Simulation summary

[DFT (r2SCAN)] AuCeNS [P4/nmm, No. 129], spin-unpolarized: formation energy = -1.1 eV per atom
[r2SCAN+U] CrK₂RbF₆ [Fm-3m, No. 225]: formation energy = -3.0 eV per atom
[r2SCAN+rVV10] beta-Ag2Te [P21/c]: formation energy = -0.1 eV per atom [experimental value: formation enthalpy -37.3 kJ/mol, or -0.129 eV per atom]
[DFT (r2SCAN)] BaCoO2 [C2/c]: formation energy = -1.9 eV per atom
[DFT (r2SCAN)] UTh₈P [I4/mmm, No. 139]: formation energy = -0.1 eV per atom
[vdW-DF3-opt2] AgDyS₂ [R-3m, No. 166]: formation energy = -1.4 eV per atom
[r2SCAN+U] Tc₂Mo₂Ba₅O₁₅ [P-3m1, No. 164]: formation energy = -2.6 eV per atom
[DFT (r2SCAN)] CrCuF₆ [R-3, No. 148]: formation energy = -2.4 eV per atom
[DFT (r2SCAN)] RbGaO2 [C2/c]: formation energy = -1.9 eV per atom
[DFT (r2SCAN)] Bi₂EuO₄Cl [P4/mmm, No. 123]: formation energy = -2.0 eV per atom
[r2SCAN+D4] GaSe₃S₃Br₃ [C2/m, No. 12]: formation energy = -0.3 eV per atom
[DFT (r2SCAN)] TiU₃Sb₅ [P6₃/mcm, No. 193]: formation energy = -0.7 eV per atom
[DFT-PBE] Y₂Rb₃H₈ [I4/mmm, No. 139]: formation energy = -0.3 eV per atom
[DFT-PBE] MoTi [Pm-3m, No. 221]: formation energy = 0.0 eV per atom
[r2SCAN+rVV10] Fr₂IBr₅ [C2/m, No. 12]: formation energy = -1.1 eV per atom
[r2SCAN+U] Ba2FeTiO6 [R-3m]: formation energy = -2.8 eV per atom
[r2SCAN+rVV10] SeS [C2]: formation energy = 0.0 eV per atom
[r2SCAN+U+rVV10] MnKO₂ [C2/m, No. 12]: formation energy = -2.0 eV per atom
[r2SCAN+rVV10] LuCl₃ [P6₃/mmc, No. 194]: formation energy = -2.5 eV per atom [experimental value: LuCl3 (monoclinic AlCl3 type, C2/m): formation enthalpy -986 kJ/mol (298 K, calorimetry)]
[DFT (r2SCAN)] LuGdGe [Pnma, No. 62]: formation energy = -0.8 eV per atom
[DFT-PBEsol] Ba₂LiNaF₆ [Fm-3m, No. 225]: formation energy = -3.4 eV per atom
[r2SCAN+rVV10] CsOH·3H₂O [Cm, No. 8]: formation energy = -1.2 eV per atom
[r2SCAN0] HgHfF6 [R-3]: formation energy = -3.2 eV per atom
[DFT (r2SCAN)] OsBa₂LiO₆ [Fm-3m, No. 225]: formation energy = -2.3 eV per atom
[DFT-PBE] OsTh₅As₄ [P4/nmm, No. 129]: formation energy = -1.1 eV per atom
[DFT (r2SCAN)] Ni₂SrSb₂ [I4/mmm, No. 139]: formation energy = -0.6 eV per atom
[r2SCAN+rVV10] VO₂F [P2₁/c, No. 14]: formation energy = -2.6 eV per atom
[DFT-PBEsol] Nb₃Zr₂Si₄ [P2₁/c, No. 14]: formation energy = -0.9 eV per atom
[DFT-PBE] Ti6AlSn [P-6m2]: formation energy = -0.3 eV per atom
[DFT (r2SCAN)] Rb2Bi2SnS6 [P-3]: formation energy = -0.8 eV per atom
[r2SCANh] NbRbO₃ [R3m, No. 160]: formation energy = -2.7 eV per atom
[r2SCAN+rVV10] Be2P2O7 [C2/m]: formation energy = -2.6 eV per atom